Calculations on Hf2TiSe6 in C2/m with PBE+D3(BJ) (remark: doubtful) yield a mean density of states in a window of roughly ±0.2 eV centred on EF of 0.155 states/eV per atom. With r2SCAN meta-GGA, we obtain for L10 NiFe in P4/mmm a mean density of states in a window of roughly ±0.2 eV centred on EF of 0.622 states/eV per atom, a mean Fermi speed of 4.997 10⁵ m/s, a spin polarization near EF of -53.80 % and a largest atomic spin magnetic moment of 2.968 μ_B. In the lab, NiFe (alloy, Fm-3m) shows an ordered moment of 2.6 μB (for Fe, neutron diffuse scattering). With vdW-DF-cx, we obtain for TiTa in Cmmm a mean density of states in a window of roughly ±0.2 eV centred on EF of 1.825 states/eV per atom and a mean Fermi speed of 3.470 10⁵ m/s. With DFT-LDA, we obtain for SnGe in P63/mmc a mean density of states in a window of roughly ±0.2 eV centred on EF of 0.513 states/eV per atom and a mean Fermi speed of 10.91 10⁵ m/s. With DFT (PBE), we obtain for ZrTiSi4(010) surface in Amm2 (film thickness 3.6 Å) a mean density of states in a window of roughly ±0.2 eV centred on EF of 0.981 states/eV per atom. With DFT (PBEsol), we obtain for Pd3Ni in C2/c a mean density of states in a window of roughly ±0.2 eV centred on EF of 1.587 states/eV per atom, a spin polarization near EF of -64.40 % and a largest atomic spin magnetic moment of 0.988 μ_B. With r2SCAN meta-GGA, we obtain for RhCo(100) surface in Pmmn (film thickness 5.2 Å) a mean density of states in a window of roughly ±0.2 eV centred on EF of 0.982 states/eV per atom, a spin polarization near EF of -50.92 % and a largest atomic spin magnetic moment of 2.188 μ_B. Calculations on the (010) surface of HfNb2TiC4 in C2/m (4.7 Å film) with DFT (PBEsol) yield a mean density of states in a window of roughly ±0.2 eV centred on EF of 0.571 states/eV per atom. Calculations on MnCoAl2(110) surface in P4/mmm (film thickness 7.9 Å) with r2SCAN meta-GGA yield a mean density of states in a window of roughly ±0.2 eV centred on EF of 0.452 states/eV per atom, a spin polarization near EF of -38.99 % and a largest atomic spin magnetic moment of 3.409 μ_B. With DFT (PBEsol), we obtain for a (11-20)-oriented surface of PdTe2 (palladium ditelluride) in P-3m1 (film thickness 10.1 Å) a mean density of states in a window of roughly ±0.2 eV centred on EF of 0.491 states/eV per atom. Calculations on NiAs-type palladium monoantimonide(11-20) surface (film thickness 12.3 Å) with DFT (PBE) yield a mean density of states in a window of roughly ±0.2 eV centred on EF of 0.520 states/eV per atom. Calculations on the (010) surface of Ta2GeSi3 in Amm2 (4.6 Å film) with DFT (PBEsol) yield a mean density of states in a window of roughly ±0.2 eV centred on EF of 0.595 states/eV per atom. With DFT (PBEsol), we obtain for a (100)-oriented surface of Z phase (NbCrN) (film thickness 6.0 Å) a mean density of states in a window of roughly ±0.2 eV centred on EF of 0.812 states/eV per atom. With DFT (PBEsol), we obtain for Pd3Cu(100) surface in I4/mmm (film thickness 7.6 Å) a mean density of states in a window of roughly ±0.2 eV centred on EF of 1.373 states/eV per atom. Calculations on WIrO4(001) surface in P21/c (film thickness 10.4 Å) with DFT-LDA (remark: doubtful) yield a mean density of states in a window of roughly ±0.2 eV centred on EF of 0.291 states/eV per atom. Calculations on BiAs in C2/m with DFT (PBE) (remark: doubtful) yield a mean density of states in a window of roughly ±0.2 eV centred on EF of 0.094 states/eV per atom. With DFT-LDA, we obtain for a sheet of TiOCl in Pmmn (1 layer) a mean density of states in a window of roughly ±0.2 eV centred on EF of 0.520 states/eV per atom. With DFT (PBEsol), we obtain for a sheet of FeSe (ferrous selenide) in P4/nmm (3-layer) (remark: doubtful) a mean density of states in a window of roughly ±0.2 eV centred on EF of 0.743 states/eV per atom. With RPBE, we obtain for CoPd2Ni(110) surface in Pmm2 (film thickness 10.6 Å) a mean density of states in a window of roughly ±0.2 eV centred on EF of 1.197 states/eV per atom, a spin polarization near EF of -71.00 % and a largest atomic spin magnetic moment of 2.018 μ_B. With DFT (PBE), we obtain for L12 WCo3(111) surface (film thickness 8.3 Å) a mean density of states in a window of roughly ±0.2 eV centred on EF of 1.046 states/eV per atom, a spin polarization near EF of -49.61 % and a largest atomic spin magnetic moment of 0.693 μ_B. Calculations on MnNiTe2(10-10) surface in P-3m1 (film thickness 6.9 Å) with MS2 (remark: doubtful) yield a mean density of states in a window of roughly ±0.2 eV centred on EF of 0.406 states/eV per atom, a spin polarization near EF of 2.29 % and a largest atomic spin magnetic moment of 3.716 μ_B. Calculations on Fe2Co(100) surface in Fmmm (film thickness 4.3 Å) with DFT (PBE) yield a mean density of states in a window of roughly ±0.2 eV centred on EF of 1.317 states/eV per atom, a spin polarization near EF of -77.86 % and a largest atomic spin magnetic moment of 2.960 μ_B. With PBE+D3(BJ), we obtain for HfSeTe in P3m1 a mean density of states in a window of roughly ±0.2 eV centred on EF of 0.221 states/eV per atom and a mean Fermi speed of 4.167 10⁵ m/s. Calculations on Si2CGe(11-20) surface in R3m (film thickness 6.7 Å) with DFT (PBEsol) yield a mean density of states in a window of roughly ±0.2 eV centred on EF of 0.335 states/eV per atom.